DFT results

r²SCAN run on AlAuY (Pnma) finished: V/N = 20.7 Å^3/atom
r²SCAN run on Mn2NaSbTe (I41md) finished: V/N = 27.8 Å^3/atom
r²SCAN run on Al4PtRh2Ru (P4/mmm) finished: V/N = 13.4 Å^3/atom
r²SCAN run on URh2As2 (P4/nmm) finished: V/N = 18.0 Å^3/atom
r²SCAN+rVV10 run on AlZn2CuTe4 (I-42m) finished: V/N = 27.6 Å^3/atom
r²SCAN+U run on Co2O3 (C2/m) finished: V/N = 9.7 Å^3/atom
r²SCAN+rVV10 run on HgAg2RaSb2 (P21/m) finished: V/N = 28.2 Å^3/atom
r²SCAN run on PaLaO4 (I41/amd) finished: V/N = 14.0 Å^3/atom
HSEsol run on rocksalt AgI finished: V/N = 27.5 Å^3/atom; vs measured: AgI (P6mm): volume 34.45 Å³/atom (diffraction)
r²SCAN run on Zn6Sm2Ge3 (P-62m) finished: V/N = 18.2 Å^3/atom; vs measured: volume 18.48 Å³/atom (diffraction)
GGA-PBE run on Ir6Er2B (Fm-3m) finished: V/N = 15.4 Å^3/atom
GGA-PBE run on Ir4Os2LaB2 (I4/mmm) finished: V/N = 15.0 Å^3/atom
GGA-PBE run on AlB2-type MnB2 (P6/mmm) finished: V/N = 7.7 Å^3/atom; vs measured: volume 7.92 Å³/atom (diffraction)
r²SCAN run on Ca (Pm-3n) finished: V/N = 43.4 Å^3/atom; vs measured: Ca (Fm-3m): volume 43.63 Å³/atom (299 K, diffraction)
r²SCAN run on RbC2N3 (R3), no spin finished: V/N = 14.2 Å^3/atom; vs measured: RbC2N3 (Pbcm): volume 18.06 Å³/atom (diffraction)
r²SCAN run on Mg5CdBi4 (P3m1) finished: V/N = 28.1 Å^3/atom
r²SCANh run on Be2GeSiN4 (I-4) finished: V/N = 8.7 Å^3/atom
r²SCAN run on EuNbO4 (P2/c) finished: V/N = 12.7 Å^3/atom
r²SCAN+U run on bracewellite (CrO2H) finished: V/N = 8.2 Å^3/atom; vs measured: CrO2H (Pmn21): volume 7.82 Å³/atom (diffraction)
HSE run on TlRbGeO4 (I-4) finished: V/N = 19.0 Å^3/atom
GGA-PBE run on Ag2Se (Pn-3m) finished: V/N = 31.1 Å^3/atom; vs measured: Ag2Se (P212121): volume 19.80 Å³/atom (diffraction)
GGA-PBE run on PtLu (P63/mmc) finished: V/N = 22.7 Å^3/atom
r²SCAN run on SrMn2P2 (I4/mmm) finished: V/N = 19.8 Å^3/atom
r²SCAN+rVV10 run on ordered TiSe0.5S1.5 (Cm) finished: V/N = 20.0 Å^3/atom